Q: What does DFT-PBEsol give for a β1-ZnNi(110) slab (7.5 Å thick film)?
A: The work function Φ is 4.61 eV.

Q: What does DFT-PBE give for CrN in I4/mmm?
A: The max. atomic spin moment m<sub>s</sub> is 2.065 μ_B.
As measured, CrN (phase not stated) has an ordered moment of 2.36 μB (for Cr, 4.2 K, low-temperature distorted phase, neutron diffraction).

Q: What does DFT-PBE give for neutral V_Al (next to 8 Al and 4 Ti) in tetragonal Ti₂WMoAl₁₂ in I4/mmm (32-atom supercell, elemental reference states) (remark: doubtful: it includes the strain energy of another functional's geometry)?
A: The formation energy E<sub>f</sub> is 1.83 eV.

Task: estimate the PBE+D3 result for Te in C2 (remark: doubtful: so small a gap may close between the k-points).
Answer: computed bandgap 0.06 eV
As measured, Te (P3121) has a band gap of 0.33 eV (0 K).

Q: What does DFT-PBEsol give for an AlSc<sub>2</sub>N<sub>3</sub>(010) slab in C2/c (9.3 Å thick film)?
A: The γ<sub>surf</sub> is 2.66 J/m^2.

Task: estimate the HSE06@PBE result for an Al<sub>2</sub>In<sub>2</sub>PAs<sub>3</sub>(010) slab in Cm (4.1 Å thick film).
Answer: computed bandgap 2.44 eV

Task: estimate the DFT-PBEsol result for a CdMgSSe(11-20) slab in P3m1 (12.5 Å thick film).
Answer: electron affinity (EA) 4.07 eV

Task: estimate the PET-OMAD-S (machine-learned potential) result for a TaTiSi<sub>4</sub>(110) slab in F222 (8.3 Å thick film).
Answer: γ<sub>surf</sub> 2.62 J/m^2

Q: What does HSE06@PBE give for a chalcopyrite GaLiSe<sub>2</sub>(110) slab (10.4 Å thick film)?
A: The computed E<sub>g</sub>^dir is 3.320 eV.
As measured, bulk GaLiSe2 (I-42d) has a band gap of 3.4 eV (powder, optical band gap).

Q: What does BLYP give for CdSrBa<sub>2</sub>Ge<sub>4</sub>Si in Cm?
A: The computed bandgap is 0.00 eV.

Q: What does DFT-PBE give for B on the N site in CaN<sub>2</sub> in I4/mmm (1 out of 16)?
A: The substitutional energy is -0.11 eV.

Task: estimate the PBE+D3(BJ) result for Ta substituting for W (site 1 of 2) in W3MoS8 in P-6m2 (16.7% Ta).
Answer: computed ε(lowest unoccupied) − ε(highest occupied) 0.000 eV

Q: What does DFT-PBEsol give for VTaIn<sub>2</sub>O<sub>8</sub> in Amm2 (remark: doubtful: it includes the strain energy of another functional's geometry)?
A: The ΔH<sub>mix</sub> relative to InVO<sub>4</sub> (Cmcm) and InTaO<sub>4</sub> (Cmcm) is 8.083 meV/atom.

Q: What does DFT-r2SCAN give for neutral interstitial S in Zn<sub>2</sub>CdMgS<sub>4</sub> in P3m1 ((0001)-oriented, in-plane biaxial strain of +1.5%, supercell size 32 atoms)?
A: The computed largest energy gap near the Fermi level is 1.755 eV and the computed ε(lowest unoccupied) − ε(highest occupied) is 1.755 eV.

Q: What does rev-vdW-DF2 give for the (100) surface of LiMgAs in P4/nmm (7.9 Å film) (remark: doubtful: it includes the strain energy of another functional's geometry)?
A: The γ<sub>surf</sub> is 0.94 J/m^2.

Task: estimate the AM05 result for neutral O in an interstitial position in MoWN<sub>2</sub> in P3m1 (cell size N<sub>atoms</sub> = 32).
Answer: N(E) within ~0.4 eV of E<sub>F</sub> 0.341 states/eV per atom